{"compound": "CoNbO4 (100)", "space_group": "C2/m, No. 12", "system": "5.8 Å film", "method": "GGA-PBEsol", "electron affinity [eV]": 6.71}
{"compound": "BaCd2Sb2 (10-11)", "space_group": "P-3m1, No. 164", "system": "11.0 Å film", "method": "GGA-PBEsol", "electron affinity [eV]": 3.30}
{"compound": "PbCl2-type BaCl2 (001)", "system": "18.7 Å film", "method": "GGA-PBEsol", "electron affinity [eV]": 1.54}
{"compound": "BiSeI (010)", "space_group": "Pnma, No. 62", "system": "6.3 Å film", "experimental value": "BiSeI (Pnma): electron affinity 4.1 eV (film, UPS ionisation energy minus the measured optical gap)", "method": "r2SCAN meta-GGA", "electron affinity [eV]": 4.12}
{"compound": "HfGeO4 (001)", "space_group": "P2/c, No. 13", "system": "7.4 Å film", "method": "HSEsol", "electron affinity [eV]": 2.67}
{"compound": "BiSbSe3", "space_group": "Pnma", "system": "(100) surface, 5.8 Å film", "method": "HSE06@PBE", "electron affinity [eV]": 4.28}
{"compound": "BiSb3Se2Te4", "space_group": "Cm", "system": "sheet, 3 layers", "method": "DFT-LDA", "remark": "doubtful", "electron affinity [eV]": 4.79}
{"compound": "ZrTiO4", "space_group": "P2/c", "system": "(010) surface, 11.0 Å film", "method": "GGA-PBE", "electron affinity [eV]": 3.11}
{"compound": "GaAlAsSb", "space_group": "P3m1", "system": "(11-20) surface, 8.4 Å film", "method": "HSE06 hybrid DFT", "electron affinity [eV]": 3.65}
{"compound": "ordered WSe1.5S0.5", "space_group": "Cm, No. 8", "system": "two-dimensional structure, 1 layer", "method": "PBE+D3(BJ)", "remark": "doubtful", "electron affinity [eV]": 3.67}
{"compound": "1T-HfS2", "space_group": "P-3m1", "system": "sheet, 1 layer", "method": "optB88-vdW", "electron affinity [eV]": 5.38}
{"compound": "GeSiO4", "space_group": "Cmmm", "system": "(010) surface, 9.2 Å film", "method": "HSE06@PBE", "electron affinity [eV]": 4.99}